DFT results

TASK gives GaInAsBi (space group P3m1, trigonal) an electronic DOS in a window of about ±0.4 eV centered on the Fermi energy of 0.051 states/eV per atom.

HSE06 hybrid DFT predicts that MgYLu<sub>2</sub>O (space group P4/mmm, tetragonal) (using the MgYSc<sub>2</sub>O cell parameters) has an electronic DOS in a window of about ±0.2 eV centered on the Fermi energy of 0.384 states/eV per atom.

DFT (PBEsol) predicts that PtRhCu<sub>6</sub> (space group P4/mmm, tetragonal) has a ρ(300 K) of 7.3 micro-ohm cm.

Experimentally, unstrained ReB2 (P63/mmc) has a volume of 9.08 Å³/atom (diffraction). r2SCAN meta-GGA predicts that rhenium diboride (space group R-3m, rhombohedral) (under biaxial strain of -1.6% in the (10-10) plane) has a volume per atom of 8.7 Å^3/atom.

DFT-LDA predicts that LiScAuTl (space group F-43m, cubic) (remark: doubtful: the gap is so narrow that the bands may be inverted) has an electron band mass of 0.78 m0.

WC gives NbAu<sub>2</sub> (space group I4/mmm, tetragonal) (remark: without LO-TO splitting) a maximum zone-center phonon frequency (no LO-TO splitting) of 200 cm⁻¹.

When unstrained InTaO4 (P2/c) is measured, the highest zone-centre phonon is 829 cm⁻¹ (powder, Raman scattering). r²SCAN+D3(BJ)-ATM gives indium orthotantalate (space group Cmmm, orthorhombic) (+1.5% [010]/[100] shear strain) (remark: without LO-TO splitting) a maximum zone-center phonon frequency (no LO-TO splitting) of 816 cm⁻¹.

rSCAN gives YHf<sub>2</sub> (space group R-3m, rhombohedral) a volume per atom of 25.1 Å^3/atom.

DFT-LDA gives Mg2In (space group Immm) (remark: doubtful: it includes the strain energy of another functional's geometry) a formation enthalpy of -0.09 eV atom⁻¹.

r²SCAN+SOC predicts that Zr<sub>2</sub>Ta<sub>2</sub>SiGe (space group Imma, orthorhombic) has an electronic DOS in a window of about ±0.4 eV centered on the Fermi energy of 0.395 states/eV per atom.

PET-OMat-S (machine-learned potential) gives gupeiite (triiron silicide) (uniaxial strain ∥ [001]: -0.8%) a strain energy per atom of 0.374 meV/atom and a uniaxial stress (tension positive) of -1.322 GPa.

In experiments on ScZn (Pm-3m), the volume is 18.80 Å³/atom (diffraction). r2SCAN meta-GGA gives B2 ScZn (space group Pm-3m) a volume per atom of 18.5 Å^3/atom.

DFT (PBEsol) gives Cs<sub>2</sub>PdF<sub>6</sub> (space group P-3m1, trigonal) (at a pressure of 10 GPa) a softest optical mode frequency at q = 0 (negative if unstable) of 91.13 cm⁻¹, a mean high-frequency relative permittivity of 3.276, a zero-frequency electronic refractive index (directional average) of 1.810 and an optical anisotropy Δn (n<sub>e</sub> − n<sub>o</sub>) of -0.018.

DFT-LDA gives Ti<sub>3</sub>Al<sub>5</sub> (space group P4/mmm, tetragonal) an electronic DOS in a window of about ±0.2 eV centered on the Fermi energy of 0.669 states/eV per atom.

r2SCAN meta-GGA gives MnRu (space group Pmma, orthorhombic) a volumetric mass density of 10.77 g cm⁻³, a mean nearest-neighbour distance of 2.501 angstrom, a cell length a of 4.084 angstrom, a b-axis length of 2.630 angstrom, a c of 4.478 angstrom and an average nearest-neighbor distance at the 12-coordinate Ru site of 2.583 angstrom.

As measured, MgO (rocksalt, Fm-3m) has a highest zone-centre phonon of 396.5 cm⁻¹ (single crystal, 295 K, infrared reflectance). DFT-LDA predicts that MgO (space group P42/mnm) (remark: without LO-TO splitting) has a maximum zone-center phonon frequency (no LO-TO splitting) of 625 cm⁻¹.